First-principles data

Compound  Space group  measured  Method  Formation energy per atom [eV per atom]
trigonal TcReTi  P-3m1  -  DFT (r2SCAN)  -0.46
BaMg4Ge3  P4/mmm  -  DFT (r2SCAN)  -0.49
CsNi3HgS2  R-3m  -  DFT (r2SCAN)  -0.54
orthorhombic Be2PN3  Imm2  -  DFT (r2SCAN)  -1.15
tetragonal SnBrF3  I4mm  -  rev-vdW-DF2  -1.99
monoclinic TeIBr  P21/c  -  optB86b-vdW  -0.04
monoclinic In3LiBr6  P21/c  -  r2SCAN+rVV10  -1.02
ReO2  Pbcn  formation enthalpy = -445.2 kJ/mol (at 298 K, by a solid-electrolyte electrochemical cell)  DFT (r2SCAN)  -1.64
rhombohedral Mo2WTe6  R3m  -  HSE06+D3  -0.27
hexagonal Pb2InRh3  P63/mmc  -  r2SCAN+rVV10  -0.23
orthorhombic ZnCdGe2O6  Pbca  -  DFT (r2SCAN)  -1.69
cubic NiCs2F6  Fm-3m  -  r2SCAN+rVV10  -2.54
triclinic Sb3AsO2S4  P-1  -  r2SCAN+D4  -0.65
orthorhombic CuLa2CsTeS3  Cmcm  -  DFT (r2SCAN)  -1.85
cubic Mg3CAs  Pm-3m  -  DFT (r2SCAN)  -0.15
Ba2NiTiO6  R-3m  -  r2SCAN+rVV10  -2.71